Calculated properties

| formula | space group | system | theory | remark | result | measured |
|---|---|---|---|---|---|---|
| trigonal TaHfYO6 | P-31c | - | r²SCAN | - | E_f -3.63 eV atom⁻¹ | - |
| hexagonal MnCaPH | P63mc | constrained to the CaZnPH lattice | r²SCAN | - | DOS within ~0.2 eV of EF 0.256 states/eV per atom; spin polarisation of the electronic states near the Fermi level -64.10 %; maximum site-projected spin moment 3.297 Bohr magnetons | - |
| tetragonal Ta7SrO9 | P4/mmm | - | r²SCAN | - | E_f -2.48 eV atom⁻¹ | - |
| monoclinic Co6SiGe3 | Cm | -3.6% [001] uniaxial strain, lateral dimensions fixed | r²SCAN | doubtful | strain-induced change in total energy 18.16 meV atom⁻¹ | - |
| monoclinic TaHf3S2Te5Se | Pm | -1.5% isotropic strain within the (010) plane | HSE06+D3(BJ) | - | V/N 24.4 Å3/atom | - |
| monoclinic Al2Se5 | C2/m | 4.5 GPa | rev-vdW-DF2 | - | calculated Eg (direct) 1.598 eV | - |
| Pb3Hg2S4Se | R3m | - | GGA-PBEsol | - | a-axis length 4.088 Å; cell length c 49.58 Å; mass density 8.539 g/cc; mean nearest-neighbour distance 2.861 Å | - |
| orthorhombic Cd3Ti | Pmmn | - | revTPSS | - | calculated bandgap energy 0.00 eV | - |
| NbSnPtTe6 | R3 | - | BEEF-vdW | - | DOS within ~0.2 eV of EF 0.499 states/eV per atom | - |
| FeSi2 | Fm-3m | +1.5% biaxial strain in the (111) plane, other dimensions held | HSE06 | - | calculated bandgap energy 0.00 eV | unstrained FeSi2 (β, Cmce): band gap = 0.85 eV (direct, approximate) |
| tetragonal SnTiPb2O6 | P4/mmm | - | HSE06 | doubtful: it includes the strain energy of another functional's geometry | E_f -1.88 eV atom⁻¹ | - |
| trigonal AlInBaF6 | P312 | - | rMS-RPBEl | doubtful: it relaxed to a cell whose proportions differ from the given one's by over 8% | calculated bandgap energy 4.84 eV | - |
| orthorhombic OsB2 | - | - | PET-OMat-S (machine-learned potential) | - | E_f -0.20 eV atom⁻¹ | - |
| orthorhombic BeCaSrP2 | Cmc21 | - | GGA-PBEsol | - | V/N 21.2 Å3/atom | - |
| InGaAl5P7 | R3m | +2% biaxial strain in the (0001) plane, other dimensions held | PET-OMat-S (machine-learned potential) | - | strain-induced change in total energy 9.868 meV atom⁻¹; mean in-plane normal stress in the tension-positive convention 3.501 GPa | - |
| wurtzite CuH | - | -1.2% isotropic strain within the (0001) plane | LDA | - | V/N 7.4 Å3/atom | unstrained CuH (P63mc): volume = 8.36 Å³/atom (diffraction) |
| monoclinic Hg2Cd2S3Se | Pm | -1.5% isotropic strain within the (010) plane | r²SCAN | - | strain-induced change in total energy 3.194 meV atom⁻¹; mean in-plane normal stress in the tension-positive convention -1.193 GPa | - |
| hexagonal SiO2 | P6322 | - | r²SCAN+D4 | - | hole effective mass (harmonic mean over directions) 1.676 m₀ | - |
| cubic Cr5MgS8 | F-43m | - | MACE-MPA-0 (machine-learned potential) | - | polycrystalline longitudinal elastic wave velocity vl 5.711 km s⁻¹; aggregate shear-wave velocity VS 2.711 km s⁻¹; Debye temperature from elastic wave velocities 341.4 K | - |
| K2CaTa2O7 | I4/mmm | - | HSE06 | - | calculated bandgap energy 3.61 eV | - |
| monoclinic C2H6Zn | P21/c | 3 GPa | PBEsol+D3(BJ) | - | hole effective mass (harmonic mean over directions) 1.470 m₀ | - |
| thiourea phase I (CH4N2S) | - | 4 GPa | HSE06+BSE | - | binding energy Eb of the lowest-energy direct exciton 0.778 eV; n at 589 nm including e–h interaction 2.142 | - |
| Au2CdGeTe4 | Amm2 | - | MACE-MPA-0 (machine-learned potential) | - | V/N 33.3 Å3/atom | - |
| SnGeSi4C4 | Cm | - | TASK | - | DOS within ~0.2 eV of EF 0.072 states/eV per atom | - |